DFT results

SOGGA gives ZnHg4Se2Te3 (I-4m2, #119) (+1% biaxial strain in the (001) plane, other dimensions held) a theoretical bandgap of 0.00 eV.
rVV10 gives C8H10Sb2 (P2_1/c, #14) (remark: doubtful: the gap is so narrow that the bands may be crossed or inverted) a theoretical bandgap of 0.03 eV.
DFT-r2SCAN predicts that Mo3AlC2 (P63/mmc) has a theoretical bandgap of 0.00 eV.
B3LYP gives Cd4S2SeTe (Pmm2) a theoretical bandgap of 1.60 eV.
DFT-HSE06 predicts that Zn6N (P-31m) (on the lattice of Cr6N) has a theoretical bandgap of 0.00 eV.
HSE06+D3 predicts that C6Br4O6Ru2 (C2/m, #12) (at 2 GPa) has a theoretical bandgap of 3.48 eV.
HSE06+D3(BJ) predicts that C9H9ClN2O2 (P-1) (+2.4% biaxial strain in the (001) plane, other dimensions held) (remark: doubtful: the cell isn't fully relaxed) has a theoretical bandgap of 3.53 eV.
evGW0@r²SCAN gives rubidium niobium oxide (Rb3NbO4) (I-42m, #121) (+4.5% biaxial strain in the (100) plane) a theoretical bandgap of 5.19 eV.
DFT-r2SCAN gives orthorhombic CsPbBr3 (Pnma, #62) (+2% uniaxial strain along [001], other dimensions held) a theoretical bandgap of 3.31 eV.
HSEsol gives the Ca-Mg compound Ca5Mg (C2/m, #12) (remark: doubtful: it relaxed to a cell whose proportions differ from the given one's by over 8%) a theoretical bandgap of 0.00 eV.
DFT-HSE06 predicts that the Sc-Hf-Ni-Al compound ScHfNi4Al2 (P-6m2, #187) has a theoretical bandgap of 0.00 eV.
GW (G0W0@r²SCAN) gives Cs2AgBiCl6 double perovskite (Fm-3m) (-2.25% biaxial strain in the (001) plane, other dimensions held) a theoretical bandgap of 3.29 eV. Experiment gives unstrained Cs2AgBiCl6 (cubic double perovskite, Fm-3m) a band gap of 2.77 eV (powder, optical absorption).